Simulation summary

formula; symmetry; case; functional; remark; result; lab value
ordered AgCl0.5Br0.5; P4/nmm; -; DFT (PBE); -; formation energy -0.4 eV/atom; -
tin dioxide; P4_2/nmc; -; DFT (LDA); -; computed smallest direct gap 0.958 eV; SnO2 (rutile, P42/mnm): band gap 3.8 eV (powder, UV-vis-NIR diffuse reflectance)
ordered Hf0.6Zr0.4N; R-3m; ε = +2% along [1-100], all other strain components zero; DFT (PBEsol); -; computed band gap 0.0 eV; -
CrNiTe2; P-3m1; +1.5% axial strain in the [11-20] direction; DFT (PBE); -; net magnetic moment 0.7 μB/atom; -
Sr2HfNbO6; P4/mmm; -; rSCAN; -; density of states within about 0.2 eV of the Fermi level 0.271 states/eV per atom; -
magnesium sulfate; Cmcm; +5.4% [010]/[100] shear strain; DFT (PBE); doubtful; hole mass (harmonic mean over directions) 2.286 m_e; -
Ta2NbN3; P-6; -2.25% biaxial strain parallel to (10-10), zero out-of-plane strain; SevenNet-l3i5 (machine-learned potential); -; "energy relative to the unstrained cell 23.30 meV/atom; mean in-plane stress, positive in tension -14.66 GPa"; -
zirconium nitride; P6_3/mmc; under biaxial strain of +0.8% in the (0001) plane; DFT (r2SCAN); -; volume 12 Å³/atom; unstrained ZrN (Fm-3m): volume 11.99 Å³/atom (diffraction)
HfWCoSi2; I-4m2; +3% biaxial strain parallel to (001), zero out-of-plane strain; DFT (PBEsol); doubtful; energy relative to the unstrained cell 30.76 meV/atom; -
TaWMo2S8; Imm2; -; PBE+D3(BJ); -; formation energy -1.0 eV/atom; -
Sc2InAlO6; R3; -; SevenNet-0 (machine-learned potential); -; "elastic constant C44 77.04 GPa; Poisson's ratio (Hill average) 0.310; longitudinal speed of sound in a polycrystal 7.594 km/s; transverse speed of sound in a polycrystal 3.981 km/s; elastic Debye temperature 589.9 K"; -
Ga2AlP3; Imm2; -; GFN1-xTB (tight binding); -; volume 22 Å³/atom; -
ordered Sn0.25Ge0.75S0.5Se0.5; Pm; +2.4% axial strain in the [010] direction; GW (G0W0@PBE); -; computed smallest direct gap 1.197 eV; -
MnFeCo; I4mm; +1.12% [100]/[001] shear strain; DFT (PBE); doubtful; net magnetic moment 0.5 μB/atom; -
CaCd2As2; P-3m1; -; HSE06@PBE; -; computed smallest direct gap 0.782 eV; -
ordered Si0.5Sn0.5; Cm; -; PBE0; doubtful: the step to a band edge, which was taken from another method's bands, may not hold here; computed band gap 0.0 eV; -